Calculated properties

tetradymite-type Bi$_{2}$SeTe$_{2}$ / DFT-HSE06 / calculated minimum direct band gap 0.50 eV / calculated E$_{g}$^SOC 0.33 eV; vs experiment: band gap 0.3 eV, band gap 0.3 eV (n-type)
Ag$_{7}$Ba$_{8}$F$_{8}$SnTe$_{8}$ [No. 22] / r2SCAN+rVV10 (remark: the magnetic order is undecided) / magnetic moment per atom 0.00 μB/atom
B$_{2}$GaLuO$_{6}$ [No. 148] / DFT-HSE06 / calculated minimum direct band gap 7.03 eV / calculated E$_{g}$^SOC 6.83 eV / crystallographic density D$_{x}$ 6.07 g/cm^3 / energy above the convex hull of competing phases 7 meV atom⁻¹
CaP$_{2}$Zr [No. 166] / DFT-HSE06 / ΔE for the lowest-energy site swap of two unlike atoms 1.19 eV
CoGeU(100) slab [No. 62] / DFT-r2SCAN / work function φ 4.07 eV
C$_{4}$Nb$_{5}$Ta(11$\bar{1}$) slab [No. 12] / DFT-r2SCAN / γ$_{surf}$ 2.63 J/m^2
Al$_{3}$Pd$_{2}$Sm(30$\bar{3}$1) slab [No. 191] / DFT-r2SCAN / γ$_{surf}$ 1.58 J/m^2
CdI2-type germanium(II) iodide / r2SCAN+rVV10 / calculated minimum direct band gap 2.21 eV; vs experiment: band gap 2.59 eV (optical measurement)
Ni$_{4}$Os$_{3}$ [No. 139] / DFT-r2SCAN (remark: the magnetic order is undecided) / maximum local magnetic moment 0.37 μ_B / μ_0M_s 0.00 T / spin polarization ratio at the Fermi energy (absolute value) 0.00 % / E(lowest non-FM order) − E(FM) -1 meV per magnetic atom
Pb$_{2}$Rb$_{2}$Se$_{3}$ [No. 15] / DFT-HSE06 / calculated minimum direct band gap 1.56 eV
rock-salt PbTe [Fm-3m] / r2SCAN+rVV10 / crystallographic density D$_{x}$ 8.10 g/cm^3 / energy above the convex hull of competing phases -283 meV atom⁻¹ / E$_{coh}$ 3.27 eV/atom; vs experiment: density 8.219 g/cm³ (NaCl-type), cohesive energy 465 kJ/mol (heats of formation)
AlVO4 [P-1] / DFT-HSE06 / magnetic moment per atom 0.00 μB/atom
Sr4CaO5 [R-3m], (10-17) surface / r2SCAN+rVV10 / γ$_{surf}$ 0.98 J/m^2
Y2Ir6B [Fm-3m], (111) surface / RPBE / RPBE-calculated adsorption energy E$_{ads}$ for CO -2.099 eV
rock-salt barium monoselenide / DFT-r2SCAN / mean atomic volume 36.7 A^3/atom; vs experiment: volume 35.94 Å³/atom (diffraction)
MoNi$_{2}$Rh [No. 25], neon in an interstitial position / DFT-r2SCAN / E$_{bind}$ (single Ne interstitial) -6.90 eV / excess volume of the cell with one added Ne atom over the pristine cell 16.2 Å3 / change in total magnetization of the cell upon insertion of one Ne atom 0.00 μ_B
Ti3Cl [Cmcm], no spin / DFT-r2SCAN / formation energy per atom -0.32 eV/atom
B$_{2}$Rb$_{2}$Se$_{7}$ [No. 15] / DFT-HSE06 / calculated minimum direct band gap 2.89 eV / calculated E$_{g}$^SOC 2.80 eV
Mg4Se3S [R3m], (11-20) surface / DFT-r2SCAN (remark: on (11−20), next to Mg and S) / energy barrier for H$_{2}$ dissociation from the molecularly adsorbed state (r²SCAN) 1.41 eV / r2SCAN activation energy for H$_{2}$ dissociation from the gas phase 1.276 eV / r2SCAN energy of H$_{2}$ fragments coadsorbed on neighboring sites 1.24 eV / r2SCAN saddle-point energy for H$_{2}$ dissociation 1.28 eV
HfSnO4 [Cmmm] / DFT-HSE06 / HSE06 Fermi surface complexity factor for electrons 1 / minimum eigenvalue of the electron effective mass tensor at the HSE06 level 0.34 m_0 / HSE06 electron effective mass along the heaviest direction 0.43 m_0 / HSE06 minimum direct CB1–CB2 splitting near the CBM 2.08 eV / assured n-type complexity factor calculated with the HSE06 hybrid functional 1 / assured HSE06 electron DOS effective mass 0.36 m_0
Al$_{2}$C$_{3}$Ti$_{5}$ MAX phase, rich: C / DFT-PBEsol / surface energy γ of the lowest-energy face in its most stable termination at the carbon-rich limit 1.53 J/m^2 / work function of the most stable termination of the lowest-energy surface in the C-rich limit 4.28 eV
BiScS3 [R3c] / r2SCAN+rVV10, without spin-orbit coupling, over all directions / electron effective mass m* 0.99 m_0
trilithium tantalate [No. 13], neutral vacant tantalum site / DFT-r2SCAN / total magnetic moment change ΔM upon vacancy formation 1 μ_B
ErHgIn$_{2}$ [No. 123] / r2SCAN+rVV10 (remark: 44% if the elements aren't told apart) / percentage of total facet area from the dominant form in the equilibrium morphology 37 %